Simulation summary

Q: What does HSE06+D3 give for C₆H₄F₄Br₂N₂ (space group P1̄, no. 2)?
A: The atomic volume is 13.9 Å3/atom.

Task: estimate the HSE06 hybrid DFT result for Mo₇Ni (space group P2/m, no. 10).
Answer: calculated electronic band gap 0.00 eV

Q: What does HSE06 hybrid DFT give for MgBe₃Ge₄P₈ (space group C2, no. 5) (-2.25% biaxial strain parallel to (001))?
A: The atomic volume is 17.9 Å3/atom.

Q: What does r2SCAN+rVV10 give for ScSb₃Se₄Te₂ (space group Cm, no. 8)?
A: The CBM effective mass is 0.31 m_0.

Q: What does r2SCAN meta-GGA give for Bi₂MoO₆ (space group Aea2, no. 41) (remark: doubtful)?
A: The CBM effective mass is 1.55 m_0.

Task: estimate the WC result for MgGa₂Se₂S₂ (space group C2, no. 5).
Answer: CBM effective mass 0.17 m_0

Q: What does GGA-PBEsol give for YSc3Sb3Te (space group Amm2)?
A: The atomic volume is 25.5 Å3/atom.

Q: What does HSE06 hybrid DFT give for Cu4AlGa2BS8 (space group C2)?
A: The unit-cell parameter a is 7.447 Å, the cell parameter along the b axis is 10.13 Å, the c lattice constant is 7.465 Å, the volumetric mass density is 4.055 g cm⁻³, the mean NN distance is 2.170 Å and the angle β between the conventional lattice vectors a and c is 90.15 deg.

Q: What does HSE06+D3 give for C₃H₇NO₂ (space group P1̄, no. 2)?
A: The calculated Eg^dir is 7.473 eV.

Q: What does r2SCAN+rVV10 give for Cu2CrI6 (space group R3)?
A: The electronic density of states near the Fermi level (within about 0.2 eV) is 0.774 states/eV per atom, the spin polarization ratio near the Fermi energy is 18.89 % and the maximum site-projected spin moment is 3.212 Bohr magnetons.

Q: What does evGW@r2SCAN give for tetragonal CaTiO₃ perovskite (under uniaxial strain of +2.4% in the [100] direction, other dimensions fixed)?
A: The calculated Eg^dir is 4.862 eV.
Measurements on unstrained CaTiO3 (orthorhombic perovskite, Pnma) find a smallest direct gap of 3.5 eV (Gamma-Gamma, approximate).

Task: estimate the GGA-PBEsol result for InBN₂ (space group P3̄m1, no. 164).
Answer: volumetric mass density 5.030 g cm⁻³, mean NN distance 1.599 Å, unit-cell parameter a 3.621 Å, c lattice constant 8.934 Å and mean bond length between the B site and its 5 nearest neighbours 1.835 Å

Task: estimate the HSE06+D3(BJ) result for VS₂H (space group R3m, no. 160).
Answer: single-crystal elastic constant C13 15.83 GPa, single-crystal elastic constant C33 70.33 GPa, single-crystal elastic constant C44 25.27 GPa and ν_VRH 0.222

Q: What does PET-MAD-S 1.6+D3(BJ) (machine-learned potential) give for C₄₈H₂₀Cl₄ (space group P1̄, no. 2) (remark: doubtful: the cell isn't fully relaxed)?
A: The atomic volume is 10.6 Å3/atom.
In experiments on it, the volume is 10.75 Å³/atom (200 K, diffraction).

Q: What does MACE-MPA-0 (machine-learned potential) give for La₂PdCdSb₂O₂ (space group P4̄m2, no. 115)?
A: The B0 is 71 GPa.

Q: What does PET-OMAD-S (machine-learned potential) give for Ca₂Ag (space group I4/mmm, no. 139)?
A: The frequency of the lowest Γ-point optical mode (negative values denote imaginary frequencies) is 108.9 cm^-1.